We ran DFT (r2SCAN) on Fe2Pt4Ni3 (space group C2/m) and found that its a-axis lattice constant is 8.216 Å, its unit-cell edge length b is 3.803 Å and its c-axis lattice parameter is 7.914 Å.
When the rhombohedral Ca4Ag2InGa (11-20) surface (space group R-3m, No. 166) (13.0 Å thick layer) is calculated with r²SCAN+SOC, the calculated E_gap is 0.00 eV.
We ran DFT (r2SCAN) on a Mn dopant on a Zn site in orthorhombic Cd3ZnS3Se (space group Amm2, No. 38) (substitution level 1/4) and found that its total spin moment per cell is 5 Bohr magnetons and its max. atomic spin moment ms is 4.426 Bohr magnetons.
We ran PET-OMat-S (machine-learned potential) on a neutral Ti-site vacancy in orthorhombic Ti2Ir3Pt3 (space group Pmmm, No. 47) (32-atom cell, chemical potentials of the pure elements) and found that its energy of formation is 4.37 eV.
We ran DFT-PBEsol on monoclinic Co5Ni2 (space group C2/m, No. 12) and found that its volume is 10.4 Å³ per atom.
When Bi substituting for S (site 3 of 3) in Cu3SbS4 (space group Pmn21) (1 in 16) is calculated with DFT-PBEsol, the ΔE_sub is 1.08 eV.
We ran PBEsol+D3(BJ) on a neutral Cu interstitial in monoclinic Mg4CdZnSe6 (space group P2/m, No. 10) (48-atom cell, chemical potentials of the pure elements) (remark: doubtful: it includes the strain energy of another functional's geometry) and found that its energy of formation is 1.01 eV.
We ran DFT-PBEsol on hexagonal Hf6HgBiPb (space group P-6, No. 174) (remark: doubtful) and found that its E_mix (ref. Hf6HgBi2 and Hf6HgPb2, both P-62m) is -1.640 meV/atom.
When a neutral Nb-site vacancy in tetragonal NbWMo6 (space group P4/mmm, No. 123) (supercell of 32 atoms) is calculated with r²SCAN+SOC, the electronic DOS in a window of about ±0.4 eV centered on the Fermi energy is 0.572 states/eV per atom.
When an Au dopant on a Mo site (site 2 of 2) in hexagonal MoN (space group P63/mmc, No. 194) (substitution level 1/16) is calculated with optB88-vdW, the electronic DOS in a window of about ±0.4 eV centered on the Fermi energy is 0.445 states/eV per atom.
We ran DFT (r2SCAN) on the orthorhombic CaRhBi (100) surface (space group Pnma, No. 62) (7.3 Å thick layer) and found that its E_surf is 0.79 J m-2.
We ran optB86b-vdW on the (101) surface of Ir3Ge (space group I4/mcm) (8.8 Å film) and found that its work function is 5.17 eV.
We ran hybrid DFT (HSE06) on the cubic CoPtZn2 (110) surface (space group Fm-3m, No. 225) (4.2 Å thick layer) and found that its electronic DOS in a window of about ±0.2 eV centered on the Fermi energy is 0.292 states/eV per atom, its spin polarisation near the Fermi level is 4.88 % and its max. atomic spin moment ms is 1.997 Bohr magnetons.
We ran DFT-PBEsol on Ba3FeNb2O9 (space group P-3m1) and found that its electronic DOS in a window of about ±0.4 eV centered on the Fermi energy is 0.182 states/eV per atom, its spin polarisation near the Fermi level is -98.76 % and its max. atomic spin moment ms is 3.587 Bohr magnetons.
We ran hybrid DFT (HSE06) on the (11-20) surface of Co2AgAl (space group P-6m2) (8.0 Å film) (remark: doubtful: the run may have ended in a false, metastable or unconverged electronic or spin state) and found that its total magnetic moment per atom is 0.92 μB per atom.
When triclinic TaNb3P8 (space group P1, No. 1) is calculated with DFT-PBEsol, the E_f is -0.79 eV atom⁻¹.
When the (110) surface of YSc8 (space group I4/mmm) (20.7 Å film) is calculated with MS1, the work function is 2.82 eV.
We ran DFT-PBEsol on a Co dopant on an Ag site (site 1 of 2) in tetragonal Ag2HgGeTe4 (space group I-4, No. 82) (substitution level 1/8) (remark: doubtful: the moment doesn't fit the electron count, so bands are partly filled on this k-mesh) and found that its total spin moment per cell is 1.852 Bohr magnetons and its max. atomic spin moment ms is 1.367 Bohr magnetons.
We ran r²SCAN+rVV10 on rhombohedral Ge6SnSe8 (space group R-3, No. 148) and found that its a-axis lattice constant is 9.190 Å, its c-axis lattice parameter is 15.93 Å, its mass density is 5.073 g/cm3, its mean nearest-neighbour (NN) spacing is 2.537 Å and its average layer spacing d_avg is 5.309 Å.
We ran DFT (LDA) on tetragonal SrSc2In3 (space group P4/mmm, No. 123) and found that its electronic DOS in a window of about ±0.2 eV centered on the Fermi energy is 0.750 states/eV per atom.
When orthorhombic CaMg5Pt6 (space group Cmmm, No. 65) is calculated with DFT-PBEsol, the Debye temperature from elastic constants is 294.2 K.
When Hf substituting for Ti in TiNbAlC (space group P-3m1) (25% Hf) is calculated with DFT-PBEsol, the electronic DOS in a window of about ±0.4 eV centered on the Fermi energy is 0.346 states/eV per atom.
We ran DFT (r2SCAN) on hexagonal CaAs (space group P-62m, No. 189) and found that its a-axis lattice constant is 7.871 Å, its c-axis lattice parameter is 5.926 Å, its mass density is 3.604 g/cm3, its mean nearest-neighbour (NN) spacing is 2.773 Å and its shortest interatomic distance is 2.501 Å. As measured, CaAs (P-62m) has a = 7.858, c = 5.921 Å (diffraction).
When Sr6AlInO2 (space group Fm-3m) is calculated with hybrid DFT (HSE06) (remark: doubtful: the cells may be in different spin or electronic states, so their differences needn't come from the stated change), the electronic DOS in a window of about ±0.4 eV centered on the Fermi energy is 0.543 states/eV per atom.
We ran mBEEF on the (010) surface of ThZrTiO6 (space group Cm) (7.8 Å film) and found that its ionization potential (IP) is 6.60 eV.
We ran DFT (LDA) on rhombohedral CaMnIn4S8 (space group R3m, No. 160) (remark: not the ground state) and found that its electronic DOS in a window of about ±0.4 eV centered on the Fermi energy is 0.141 states/eV per atom, its spin polarisation near the Fermi level is 77.79 % and its max. atomic spin moment ms is 4.394 Bohr magnetons.
When a Pt dopant on a Sb site in permingeatite (Cu3SbSe4) (substitution level 1/4) is calculated with r²SCAN+D3(BJ), the ΔE_sub is 0.52 eV.
When Sb substituting for Si (5-fold site) in ZrNi2Si3 (space group C2/m) (1 in 24) is calculated with DFT (r2SCAN), the ΔE_sub is 1.35 eV.
When the trigonal PbGeTeO6 (11-20) surface (space group P312, No. 149) (7.7 Å thick layer) is calculated with N12 (remark: doubtful: it includes the strain energy of another functional's geometry), the E_surf is 0.89 J m-2.
When the orthorhombic Ti4NiAl7 (001) surface (space group Immm, No. 71) (6.0 Å thick layer) is calculated with DFT (r2SCAN), the E_surf is 1.84 J m-2.
We ran DFT-PBEsol on the monoclinic In4GaAs4Sb (010) surface (space group Cm, No. 8) (6.5 Å thick layer) and found that its ionization potential (IP) is 4.87 eV.
We ran DFT (r2SCAN) on a Sn dopant on a Ga site (site 3 of 3) in monoclinic InGa4Al3P8 (space group Pm, No. 6) (substitution level 1/8) (remark: doubtful) and found that its ΔE_sub is 1.93 eV.